{"compound": "Ruddlesden–Popper Li₂O₇SrTa₂", "space_group": "I4/mmm", "expt.": "band gap 3.9 eV (powder, diffuse reflectance)", "method": "HSE06@PBE", "calculated band gap [eV]": 4.03}